Calculated properties

Task: estimate the PBEsol result for ordered Ti0.5Hf0.5C in P4/mmm, tetragonal (remark: without LO-TO splitting).
Answer: highest zone-center phonon frequency 653 cm⁻¹

Task: estimate the MACE-MPA-0 (machine-learned potential) result for Zr2HfCN2 in I4/mmm, tetragonal (remark: without LO-TO splitting).
Answer: highest zone-center phonon frequency 554 cm⁻¹

Experiment gives Sn (I41/amd) a highest zone-centre phonon of 126.6 cm⁻¹ (β-Sn, Γ5 mode, zero-pressure value of fit to pressure data, Raman spectroscopy).
Q: What does GFN1-xTB (tight binding) give for β-Sn (remark: without LO-TO splitting)?
A: The highest zone-center phonon frequency is 210 cm⁻¹.

Task: estimate the PBEsol result for AgCd in Pm-3m (at 6 GPa) (remark: without LO-TO splitting).
Answer: highest zone-center phonon frequency 158 cm⁻¹

Task: estimate the PBEsol result for LiAlO2 in I41/amd, tetragonal (remark: without LO-TO splitting).
Answer: highest zone-center phonon frequency 633 cm⁻¹

Q: What does PET-OMAD-S (machine-learned potential) give for NaZnAs in P4/nmm, tetragonal (remark: without LO-TO splitting)?
A: The highest zone-center phonon frequency is 223 cm⁻¹.

Measurements on AlAs (F-43m) find a highest zone-centre phonon of 363 cm⁻¹ (zinc blende, Raman).
Task: estimate the PET-OMat-S+D3(BJ) (machine-learned potential) result for zinc-blende AlAs in F-43m (remark: without LO-TO splitting).
Answer: highest zone-center phonon frequency 360 cm⁻¹

Q: What does LDA give for antiperovskite Ti3InC in Pm-3m (on the lattice of Ti3AlC) (remark: without LO-TO splitting)?
A: The highest zone-center phonon frequency is 724 cm⁻¹.

In experiments on unstrained InP (zinc blende, F-43m), the highest zone-centre phonon is 305 cm⁻¹ (single crystal, 300 K, Raman scattering).
Q: What does LDA give for InP (ε_[111] = -1%, uniaxial) (remark: without LO-TO splitting)?
A: The highest zone-center phonon frequency is 313 cm⁻¹.

Task: estimate the PBEsol result for Ba2N in R-3m, rhombohedral ((0001) plane strained biaxially by +1%) (remark: without LO-TO splitting).
Answer: highest zone-center phonon frequency 314 cm⁻¹

Q: What does PBEsol give for matlockite PbFCl (remark: without LO-TO splitting)?
A: The highest zone-center phonon frequency is 288 cm⁻¹.

Q: What does PBEsol give for MgZnO2 in R-3m (+0.8% uniaxial strain along [1-100]) (remark: without LO-TO splitting)?
A: The highest zone-center phonon frequency is 532 cm⁻¹.

In experiments on GaSb (F-43m), the highest zone-centre phonon is 226 cm⁻¹ (by Raman scattering, on a bulk sample).
Task: estimate the vdW-DF-C09 result for GaSb (remark: without LO-TO splitting).
Answer: highest zone-center phonon frequency 226 cm⁻¹

When NaCl (Fm-3m) is measured, the highest zone-centre phonon is 164 cm⁻¹ (film, far-infrared transmission).
Q: What does PBEsol give for NaCl (remark: without LO-TO splitting)?
A: The highest zone-center phonon frequency is 171 cm⁻¹.

In experiments on SiC (3C (zinc blende), F-43m), the highest zone-centre phonon is 797.5 cm⁻¹ (292 K, FTIR reflectance).
Q: What does EDIP (force field) give for 2H-SiC (remark: without LO-TO splitting)?
A: The highest zone-center phonon frequency is 1093 cm⁻¹.

Q: What does r2SCAN give for V3Co in Pm-3n, cubic (fixed V3Ir cell) (remark: without LO-TO splitting)?
A: The highest zone-center phonon frequency is 323 cm⁻¹.